First-principles data

At the PBE+D3(BJ) level, a two-dimensional crystal of Sb2Te3 (diantimony tritelluride) (R-3m, No. 166) (3L) shows a theoretical bandgap energy of 0.27 eV. When bulk Sb2Te3 (R-3m) is measured, the band gap is 0.3 eV (300 K).
According to HSE06+D3(BJ), a sheet of β-PbO (Pbcm) (2 layers) has a theoretical bandgap energy of 3.36 eV. Experimentally, bulk PbO (β-PbO massicot, orthorhombic, Pbcm) has a band gap of 2.7 eV.
At the GGA-PBE level, the (110) surface of ScTaGe4 (F222) (8.9 Å film) shows a theoretical bandgap energy of 0.00 eV.
According to GGA-PBEsol, CaCdAsBr(11-20) surface (P-6m2, No. 187) (thickness t = 4.8 Å) has a theoretical bandgap energy of 1.97 eV.
According to r²SCAN, wurtzite indium monoantimonide(11-20) surface (P6_3mc, No. 186) (thickness t = 11.4 Å) has a theoretical bandgap energy of 1.16 eV. Measurements on bulk InSb (sphalerite, F-43m) find a band gap of 0.17 eV (300 K, direct).
At the AM05 level, L10 PdAu shows a theoretical bandgap energy of 0.00 eV.
According to DFT-LDA, a two-dimensional crystal of NaBiAsBr (R3m, No. 160) (1-layer) has a theoretical bandgap energy of 0.39 eV.
According to HSE06@PBE, InAlO3(11-20) surface (R3c, No. 161) (thickness t = 10.3 Å) has a theoretical bandgap energy of 3.38 eV.
At the GGA-PBEsol level, beta-quartz germanium(IV) oxide (P6_222, No. 180) shows a theoretical bandgap energy of 3.21 eV. In experiments on GeO2 (rutile, P42/mnm), the band gap is 4.6 eV (single crystal, spectroscopic ellipsometry).
At the HSE06@PBE level, Ga2PAs(11-20) surface (P3m1, No. 156) (thickness t = 3.9 Å) shows a theoretical bandgap energy of 2.58 eV. Experiment gives bulk Ga2PAs (alloy, F-43m) a band gap of 2.0 eV (300 K).
At the GGA-PBE level, a (10-11) film of LiNbO3 (about 9 Å thick) shows a theoretical bandgap energy of 3.68 eV.
At the GGA-PBEsol level, HfWO4(100) surface (P2_1, No. 4) (thickness t = 9.8 Å) shows a theoretical bandgap energy of 0.31 eV.
At the LAK level, Ga4PSb3 (Cm) shows a theoretical bandgap energy of 0.36 eV.
At the GGA-PBEsol level, GaAlO3(0001) surface (R-3, No. 148) (thickness t = 4.5 Å) shows a theoretical bandgap energy of 2.69 eV. In experiments on GaAlO3 (alloy, R-3c), the band gap is 6.45 eV (film, XPS energy-loss onset).
According to HSE06@PBE, Ga2AlAs3 (P3m1) has a theoretical bandgap energy of 1.53 eV.
At the rVV10 level, a two-dimensional crystal of HfZrO4 (hafnium zirconate) (C2/m, No. 12) (2L) shows a theoretical bandgap energy of 4.38 eV.